{"compound": "Ag2SnSe3", "space_group": "Cmc21", "system": "-4.5% biaxial strain in the (001) plane", "method": "PBEsol", "elastic strain energy [meV per atom]": 22.99, "mean biaxial stress (tension positive) [GPa]": -2.834}
{"compound": "rhombohedral Br2Sr2Te", "space_group": "R-3m, rhombohedral", "method": "r²SCAN+D3(BJ)", "mean atomic volume [Å³/atom]": 37.0}
{"compound": "chalcopyrite BCuS2", "system": "under +3.38% shear between [110] and [001]", "experiment": "BCuS2 (I-42d): optical gap = 3.61 eV (at an unstated temperature, by diffuse reflectance, on a powder)", "method": "r2SCAN", "calculated minimum direct band gap [eV]": 1.945}
{"compound": "tetragonal Ru-Mn-Ir compound RuMnIr6", "space_group": "P4/mmm, tetragonal", "method": "PBEsol", "D(E) averaged from about 0.4 eV below to about 0.4 eV above E_F [states/eV per atom]": 0.904, "maximum spin magnetic moment on a single atom [μ_B]": 2.537}
{"compound": "SrPd2O6", "space_group": "P-31m", "method": "PET-OMat-S (machine-learned potential)", "Voigt–Reuss–Hill shear modulus [GPa]": 32.48, "aggregate Young's modulus Y (VRH) [GPa]": 86.64, "elastic stiffness c11 [GPa]": 156.9, "elastic stiffness c12 [GPa]": 89.44, "elastic stiffness c13 [GPa]": 59.65, "elastic stiffness c33 [GPa]": 94.28}
{"compound": "orthorhombic Mg2Pb3S2Se3", "space_group": "Imm2, orthorhombic", "system": "-1.5% [100] uniaxial strain", "method": "PBEsol", "hole effective mass (harmonic mean over directions) [m_e]": 0.290, "elastic strain energy [meV per atom]": 1.332, "uniaxial tensile stress (negative in compression) [GPa]": -1.142}
{"compound": "rhombohedral cobalt chromium tin oxide CoCr2SnO6", "space_group": "R3, rhombohedral", "system": "constrained to the MnCr2SnO6 lattice", "method": "HSE06", "maximum spin magnetic moment on a single atom [μ_B]": 2.910}
{"compound": "tetragonal titanium boride TiB", "space_group": "I41/amd, tetragonal", "method": "PET-OMat-S (machine-learned potential)", "bulk modulus B_0 [GPa]": 195}
{"compound": "trigonal U-Re-Os-Al compound U4ReOsAl6", "space_group": "P-3m1, trigonal", "system": "+4.5% [0001] uniaxial strain", "method": "PBEsol", "D(E) averaged from about 0.4 eV below to about 0.4 eV above E_F [states/eV per atom]": 1.589, "DOS spin polarization near E_F [%]": 38.92, "maximum spin magnetic moment on a single atom [μ_B]": 1.783, "elastic strain energy [meV per atom]": 19.34, "uniaxial tensile stress (negative in compression) [GPa]": 7.892}
{"compound": "CaO2", "space_group": "I4/mmm", "experiment": "formation enthalpy = -157.5 kcal/mol (CaC2 type, 298 K)", "method": "AM05", "remark": "doubtful: it includes the strain energy of another functional's geometry", "enthalpy of formation [eV/atom]": -1.85}
{"compound": "cubic Pt-Fe compound PtFe15", "space_group": "Pm-3m, cubic", "method": "MACE-MPA-0 (machine-learned potential)", "polycrystalline longitudinal sound velocity [km s⁻¹]": 5.995, "v_t (polycrystal) [km s⁻¹]": 3.151, "Debye characteristic temperature from elastic data [K]": 455.7}
{"compound": "rhombohedral BrCN", "space_group": "R3m, rhombohedral", "method": "PBEsol+D3", "hole effective mass (harmonic mean over directions) [m_e]": 1.909}